- MoP2 (C2/m): HSE06 K_0 204 GPa [experiment: MoP2 (Cmc21): bulk modulus = 238 GPa (equation-of-state fit to compression data)]